Computed values

Formula & Symmetry & experiment & Theory & Mean atomic volume [Å3/atom] \\
\hline
tetragonal B$_{2}$N$_{3}$Rh$_{2}$Th$_{3}$ & #139 & - & r2SCAN & 14.4 \\
CuGa5Ti2O12 & Pbam & - & r2SCAN & 11.0 \\
trigonal Cl$_{9}$Ge$_{3}$Na$_{2}$Tl & #158 & - & r2SCAN & 28.6 \\
orthorhombic Pt$_{3}$Sc$_{2}$Ti & #71 & - & r2SCAN & 17.6 \\
CaPd6Pb & Fm-3m & - & PBEsol & 16.4 \\
hexagonal AuGeSr & #194 & - & r2SCAN & 25.5 \\
trigonal Al$_{3}$CuY$_{2}$ & #156 & - & LDA & 19.5 \\
monoclinic F$_{2}$O$_{6}$V$_{2}$Zr & #12 & - & r2SCAN+rVV10 & 14.2 \\
monoclinic BiBrCaO$_{2}$ & #11 & - & r2SCAN+rVV10 & 20.6 \\
rhombohedral In$_{4}$Sn & #166 & - & r2SCAN+rVV10 & 26.0 \\
LiBeCl3 & C2/m & - & r2SCAN+rVV10 & 19.1 \\
zinc blende beryllium oxide & - & BeO (P63mc): volume = 6.90 Å³/atom (diffraction) & r2SCAN & 6.8 \\